Calculated properties

formula  space group  case  theory  remark  computed Eg [eV]  measured
TeAsI  #11  +1.2% (100) biaxial strain  evGW@r2SCAN  -  1.43  -
Zn2AgLa  #225  -  MS2  -  0.00  -
Al2In2Cu4S6TeSe  #1  under 2 GPa pressure  r2SCAN0  -  2.87  -
CrCs2ClBr5  #107  -2.4% (001) biaxial strain  SOGGA  -  0.00  -
ordered TiP0.5Sb0.5  #194  [11-20] axis strained uniaxially by -1%  r2SCAN meta-GGA  -  0.00  -
Ag2CdGeTe3S  P1  P1 order with 67% unlike pairs  HSE06 hybrid DFT  -  1.08  -
CdPb4Te5  #187  -  GW (G0W0@r2SCAN)  -  0.61  -
Li4SiGeS6  #8  +1.5% (001) biaxial strain  DFT (PBEsol)  -  1.31  -
YFe2GeP  I4mm  +1.2% uniaxial strain along [110]  r2SCAN meta-GGA  -  0.00  -
Rh3IrW4  #42  -  SG4  -  0.00  -
wurtzite MgO  -  -  HSE06 hybrid DFT  -  5.00  MgO (magnesia, Fm-3m): band gap = 7.8 eV
zincblende AlN  -  under +3% shear between [110] and [001]  HSE06 hybrid DFT  -  4.44  unstrained AlN (zinc blende, F-43m): band gap = 5.34 eV (indirect)
C14H14N4O6  #2  [100] axis strained uniaxially by -1.5%  vdW-DF-cx  -  1.71  -
Al2Te5  #12  cell parameters taken from Tl2Te5  mTASK  -  0.00  -
Rb2SBr4  #139  under +4.5% shear between [100] and [001]  PBEsol+D3  -  1.65  -
IrNb3  #223  [111] axis strained uniaxially by +1%  HSE06 hybrid DFT  -  0.00  unstrained IrNb3 (Pm-3n): band gap = 0 eV (a metal, no gap)
Lu2SSe2  #71  [001] axis strained uniaxially by -2%  SCAN  -  1.29  -
Ni2FeCa4C5  #12  +3% (001) biaxial strain, out-of-plane dimension fixed  HSE06 hybrid DFT  not the ground state  0.00  -
rocksalt CdTe  #225  -0.75% (110) biaxial strain  HSE06 hybrid DFT  -  0.00  unstrained CdTe (F-43m): band gap = 1.51 eV (single crystal, 300 K, optical absorption)
InAl2Ga2Sb5  Cm  Imm2 order  HSE06 hybrid DFT  -  1.07  -
YSc2GaN4  P1  P1 order with 54% unlike pairs  HSE06 hybrid DFT  -  1.63  -
scheelite-type TcKO4  #88  -0.8% (001) biaxial strain  HSE06 hybrid DFT  -  4.79  -
Al8NiCoRh6  #139  +3% (001) biaxial strain  MN12-L  -  0.00  -
SnGa3Co4  #123  [100] axis strained uniaxially by -0.75%  r2SCAN meta-GGA  -  0.00  -